Formula & Symmetry & System & Theory & Remark & Result & lab value \\
\hline
Nb2C & P-3m1 & - & SevenNet-l3i5 (machine-learned potential) & - & V/N 14 Å^3/atom & - \\
rhombohedral CaHgCl$_2$ (calcium mercury chloride) & R-3m & - & r2SCAN+SOC & - & computed lowest direct band-gap energy E$_{dir}$ 3.577 eV & - \\
NiAs-type BaO & P6$_3$/mmc & - & DFT (r2SCAN) & - & phonon thermal conductivity κ$_{ph}$ in the plane normal to c at room temperature 4.433 W m-1 K-1 & BaO (Fm-3m): thermal conductivity = 2.3 W/(m K) (300 K) \\
trigonal LaCu$_2$InO$_4$ (lanthanum copper indium oxide) & P-3m1 & (0001) plane strained biaxially by +3% & SevenNet-0 (machine-learned potential) & without LO-TO splitting & maximum zone-center phonon frequency (no LO-TO splitting) 730 cm^-1 & - \\
tetragonal Mg-La-Zn-In compound MgLaZnIn$_2$ & I-4m2 & - & DFT (PBEsol) & - & lowest zone-centre optic mode frequency (negative when imaginary) 51.13 cm^-1; ρ$_{ph}$(300 K) in the ab plane 20.95 μΩ·cm; ρ$_c$ (phonon-limited, 300 K) 44.57 μΩ·cm; electron-phonon interaction constant lambda 0.294; average distance an electron travels between collisions at room temperature 11.43 nm & - \\
monoclinic Li$_3$SSbSe$_3$ & Cm & - & RS-DDH & - & computed bandgap 3.1 eV & - \\
ZrSn2S2Se4 & P3m1 & -2.4% uniaxial strain along [0001] & HSE06+D3(BJ) & without LO-TO splitting & maximum zone-center phonon frequency (no LO-TO splitting) 337 cm^-1 & - \\
alpha-CTa$_2$ & - & (11-20) plane strained biaxially by +1.6% & SCAN+rVV10 & doubtful & average Fermi velocity 4.252 10⁵ m/s & - \\
tetragonal YScIn$_2$N$_4$ (yttrium scandium indium nitride) & P4mm & (001) plane strained biaxially by +2% & hybrid DFT (HSE06) & without LO-TO splitting & maximum zone-center phonon frequency (no LO-TO splitting) 660 cm^-1 & - \\
monoclinic AgO$_3$P & C2/m & at the lattice parameters of AgAsO$_3$ & DFT (LDA) & - & computed bandgap 0.4 eV & - \\
rhombohedral GeSi$_3$ & R-3 & (0001) plane strained biaxially by -0.5% & DFT (r2SCAN) & - & strain component in the direction normal to (0001) 0.236 % & - \\
tetragonal Ti-V-In compound Ti$_3$VIn$_2$ & P4/mmm & external pressure of 10 GPa & DFT (PBEsol) & - & computed bandgap 0.0 eV & - \\
tetragonal Sc-Ru-Ni compound Sc$_3$Ru$_2$Ni & P4/mmm & - & mBEEF & - & electronic DOS in a window of about ±0.4 eV centered on the Fermi energy 0.495 states/eV per atom & - \\
GeSiC2 & P-6m2 & +1% uniaxial strain along [1-100] & HSE06+D3(BJ) & - & computed lowest direct band-gap energy E$_{dir}$ 2.405 eV & - \\
rhombohedral Al$_4$BP$_5$ & R3m & - & MN15-L & - & hole eff. mass (directional harmonic avg.) 0.411 m_0 & - \\
rhombohedral As$_4$Ga$_5$In$_2$P$_3$ & R3m & - & hybrid DFT (HSE06) & - & V/N 23 Å^3/atom & - \\
orthorhombic PtTe$_5$ (platinum telluride) & Cmmm & external pressure of 1.5 GPa & optPBE-vdW & - & V/N 30 Å^3/atom & - \\
trigonal Al$_2$N$_3$PSb$_2$ & P3m1 & - & hybrid DFT (HSE06) & - & electronic DOS in a window of about ±0.2 eV centered on the Fermi energy 0.297 states/eV per atom & - \\
tetragonal Ta-Co compound Ta$_2$Co & I4/mcm & +2% (110) biaxial strain, out-of-plane dimension fixed & DFT (r2SCAN) & doubtful: the average over energy may be far from the value at the Fermi level itself, and can even change the other way & electronic DOS in a window of about ±0.2 eV centered on the Fermi energy 0.911 states/eV per atom & - \\
monoclinic Cs$_4$Pt$_2$S$_2$SeTe & Cm & external pressure of 8 GPa & DFT (PBEsol) & - & computed lowest direct band-gap energy E$_{dir}$ 1.093 eV & - \\
CuInSiS4 & I-4 & - & DFT (r2SCAN) & - & lattice parameter a 5.596 Å; unit-cell parameter c 9.745 Å; theoretical density 3.642 g/cm^3; average nearest-neighbor distance ⟨d$_{NN}$⟩ 2.209 Å & - \\
trigonal MgHgZnSe$_3$ (magnesium mercury zinc selenide) & P3m1 & (11-20) plane strained biaxially by -2% & hybrid DFT (HSE06) & without LO-TO splitting & maximum zone-center phonon frequency (no LO-TO splitting) 304 cm^-1 & - \\
tetragonal FeAgO$_4$ (iron silver oxide) & I-4 & - & DFT (PBEsol) & - & elastic stiffness coefficient c$_{13}$ 13.73 GPa; elastic stiffness coefficient c$_{33}$ 16.27 GPa; elastic stiffness coefficient c$_{44}$ 11.62 GPa; highest spin magnetic moment among all atomic sites 0.705 μ_B; VRH Poisson's ratio 0.194; speed of sound (longitudinal, polycrystalline) 2.838 km/s & - \\
tetragonal YCuMnGe$_2$ (yttrium copper manganese germanide) & I-4m2 & - & N12 & - & magnetic moment 0.6 μ_B/atom & - \\
Pb2CdS2Se & P-3m1 & at 1 GPa & DFT (r2SCAN) & - & relative volume change -1.536 % & - \\
cubic Ag-Pt-Cu compound AgPtCu$_4$ & F-43m & - & HSEsol+SOC & - & computed bandgap 0.0 eV & - \\
tetragonal Ir-Au compound Ir$_2$Au & I4/mmm & - & DFT (PBEsol) & - & V/N 15 Å^3/atom & - \\
Zr3VN4 & Pmm2 & - & AM05 & - & electronic DOS in a window of about ±0.2 eV centered on the Fermi energy 0.479 states/eV per atom & - \\
tetragonal Nb-Ni compound Nb$_2$Ni & I4/mcm & - & HSE12 & - & elastic stiffness coefficient c$_{33}$ 356.9 GPa; elastic stiffness coefficient c$_{44}$ 73.08 GPa; VRH Poisson's ratio 0.378; speed of sound (longitudinal, polycrystalline) 5.737 km/s; polycrystalline shear wave velocity 2.545 km/s; Debye temperature derived from elastic moduli 343.9 K & - \\
tetragonal C$_2$Co$_4$Ru$_2$ScZr & I4/mmm & - & DFT (r2SCAN) & - & magnetic moment 0.3 μ_B/atom & - \\
LiTiPdAl & F-43m & - & PET-MAD-S 1.6+D3(BJ) (machine-learned potential) & without LO-TO splitting & maximum zone-center phonon frequency (no LO-TO splitting) 435 cm^-1 & - \\
tetragonal Ag$_2$BGaSe$_4$ & I-4 & - & DFT (PBEsol) & - & formation energy -0.2 eV per atom & - \\